Calculated properties

- Pd6AgAu3In2 (space group #8): HSE06 hybrid DFT density of states within about 0.4 eV of the Fermi level 0.207 states/eV per atom
- La2PtTe (space group #166): optB88-vdW (remark: without LO-TO splitting) top optical phonon 138 cm⁻¹
- TaSe2 (space group R-3m): DFT-LDA lowest optical phonon at the zone centre (negative if imaginary) 156.3 cm⁻¹
- YInO3 (yttrium indate) (space group #161): DFT (PBEsol) volume 13 Å³ per atom [lab value: YInO3 (P63cm): volume 13.86 Å³/atom (diffraction)]
- PdSe (palladium monoselenide) (space group #131): PBEsol+DMFT largest lasting moment of a d shell in the paramagnet 0.015 μB, largest instantaneous moment of a d shell 0.819 μB, mass enhancement of the quasiparticles 1.037
- Cs2KCo3Se6 (space group #12), biaxially strained by +2.4% in the (100) plane: evGW0@r2SCAN calculated band gap 1.6 eV
- Ca3N2 (tricalcium dinitride) (space group #164), +2.4% (10-10) biaxial strain, out-of-plane dimension fixed: SOGGA calculated smallest direct gap 1.731 eV [lab value: unstrained Ca3N2 (α, anti-bixbyite, Ia-3): band gap 1.55 eV]
- Ga2Se2Te (space group #166), biaxially strained by +0.5% in the (0001) plane: MGGAC density of states within about 0.2 eV of the Fermi level 0.224 states/eV per atom